First-principles data

- Li$_2$CrCl$_4$ in C2/m: PBE density 2.41 g/cm³, energy above competing phases 53 meV/atom, cohesive energy 3.34 eV/atom
- LiMoF$_4$ in P2/c: r2SCAN largest atomic moment 1.15 μB, magnetisation 0.00 T
- SrZnSbH in P4/nmm: r2SCAN net moment 0.00 μB/atom
- CaYCrO$_4$ in Aem2: r²SCAN+U net moment 0.00 μB/atom
- D0a NbNi$_3$: PBE volume 12.4 Å³/atom; vs experimental value: volume = 12.44 Å³/atom (diffraction)
- FeO in C2/m: r²SCAN+U energy of formation -1.34 eV/atom; vs experimental value: FeO (NaCl type, Fm-3m): formation enthalpy = -266 kJ/mol
- Cs$_2$TaBr$_6$ in I4/mmm: r²SCAN+rVV10 density 5.02 g/cm³, energy above competing phases -32 meV/atom, cohesive energy 3.66 eV/atom
- B$_3$PO$_3$ in Amm2: r2SCAN volume 11.8 Å³/atom
- NaCrTe$_2$ in R$\bar{3}$m: r2SCAN energy of formation -0.75 eV/atom
- LuNiAlSi$_2$ in I$\bar{4}$m2: r2SCAN bulk modulus 128 GPa
- Ti$_2$AgZn in I4/mmm: r2SCAN volume 16.3 Å³/atom
- Zr$_2$NiRh$_5$B in I4mm: r2SCAN energy of formation -0.83 eV/atom